{"formula": "AgZnF₃", "sg": "Cmcm", "case": "pressurized to 16 GPa", "xc": "SevenNet-0 (machine-learned potential)", "average volume per atom [Å3/atom]": 11.1, "measured": "AgZnF3 (Pm-3m) at ambient pressure: volume = 11.77 Å³/atom (diffraction)"}
{"formula": "Li₄InVO₆", "sg": "Cm", "case": "(001) in-plane biaxial strain of -1%", "xc": "PET-OMat-S (machine-learned potential)", "average volume per atom [Å3/atom]": 11.9}